First-principles data

[LDA] triclinic CF5NS2 (P-1, #2), biaxially strained by -1% in the (100) plane: calculated band gap = 3.3 eV
[HSE06] monoclinic Fe2Co7Pt3 (Cm, #8): density of states within about 0.4 eV of the Fermi level = 0.315 states/eV per atom, spin polarisation near the Fermi level = -34.40 %, largest spin moment on one atom = 3.400 μB
[r2SCAN] Ru3Mo4 (I4/mmm), on the lattice of W3Mo4: elastic constant C33 = 228.4 GPa, elastic constant C44 = 70.38 GPa, Poisson's ratio (Hill average) = 0.370, longitudinal speed of sound in a polycrystal = 5.201 km/s, transverse speed of sound in a polycrystal = 2.363 km/s, elastic Debye temperature = 316.4 K
[LDA] FeCu3Ni3 (I4mm): formation energy = 0.0 eV per atom
[WC] cubic Li3N (Pm-3m, #221): formation energy = -0.4 eV per atom [experiment: Li3N (P6/mmm): formation enthalpy -39.42 kcal/mol, or -0.4274 eV/atom (298.15 K, weighted mean of two determinations, solution calorimetry)]
[r2SCAN] In4Bi3Sb (I4mm) (remark: doubtful: it relaxed to a cell whose proportions differ from the given one's by over 8%): bulk modulus = 28 GPa
[PBEsol] hexagonal YNi3B2 (P6/mmm, #191): bulk modulus = 204 GPa
[PBEsol] orthorhombic K2S3 (Cmc2_1, #36), +0.8% axial strain in the [100] direction: lattice constant a = 7.225 Å, lattice constant b = 9.974 Å, lattice constant c = 7.285 Å, density = 2.206 g/cm³, mean distance to the nearest neighbour = 2.506 Å, shortest distance from K to its first shell of neighbours = 3.080 Å [experiment: K2S3 (Cmc21): a = 7.309, b = 9.914, c = 7.473 Å (diffraction, on the paper's own axes); unstrained K2S3 (Cmc21): density 2.14 g/cm³]
[PBEsol] orthorhombic Hg2Cd3Se4Te (Imm2, #44), biaxially strained by +2% in the (100) plane (remark: doubtful: it relaxed to a cell whose proportions differ from the given one's by over 8%): volume = 30 Å³ per atom
[SevenNet-0 (machine-learned potential)] Au2In3Sb2 (Fmm2) (remark: doubtful: it relaxed to a cell whose proportions differ from the given one's by over 8%): volume = 25 Å³ per atom
[PBEsol] Heusler MnNi2Sb: volume = 13 Å³ per atom [experiment: volume 13.50 Å³/atom (diffraction)]
[WC] cubic Co7Sn (Fm-3m, #225): spin polarisation near the Fermi level = -70.62 %, largest spin moment on one atom = 1.776 μB
[HSE06] Cs2NaScCl6 double perovskite: lattice constant a = 10.60 Å, density = 3.049 g/cm³, mean distance to the nearest neighbour = 2.776 Å [experiment: a = 10.488 Å (elpasolite (cubic K2NaAlF6 type), powder X-ray diffraction)]
[r2SCAN] Sc4ZrO (C2/c): shortest distance from Sc to its first shell of neighbours = 2.226 Å, longest distance from Sc to its first shell of neighbours = 2.270 Å
[PET-OMat-S (machine-learned potential)] monoclinic Zr2VCo2Cu (C2/m, #12): volume = 15 Å³ per atom
[vdW-DF2] monoclinic As2Te5 (C2/m, #12), biaxially strained by -1% in the (100) plane: density of states within about 0.2 eV of the Fermi level = 0.090 states/eV per atom
[PBEsol] cubic Cs2LiScCl6 (Fm-3m, #225): formation energy = -2.1 eV per atom
[SevenNet-l3i5 (machine-learned potential)] tetragonal Sr4PbTe5 (I4/mmm, #139): bulk modulus = 32 GPa
[PBEsol] cubic CsH (Pm-3m, #221): calculated band gap = 2.5 eV [experiment: CsH (Fm-3m): band gap 4.4 eV (at zero pressure)]
[HISS] triclinic C11H17NO3 (P1, #1): calculated band gap = 6.4 eV
[LDA] cubic TaFeCo4 (F-43m, #216) (remark: doubtful: it includes the strain energy of another functional's geometry): formation energy = -0.1 eV per atom
[MACE-MPA-0 (machine-learned potential)] MnCo2In (Fm-3m): formation energy = 0.1 eV per atom
[r2SCAN] InGaBi2 (C2/m), +0.8% biaxial strain in the (001) plane: lattice constant a = 7.016 Å, lattice constant b = 5.472 Å, lattice constant c = 11.97 Å, density = 8.713 g/cm³, mean distance to the nearest neighbour = 2.895 Å, shortest distance from In to its first shell of neighbours = 2.842 Å
[BLYP] CoPtNi2Si4 (Pm): density of states within about 0.2 eV of the Fermi level = 0.276 states/eV per atom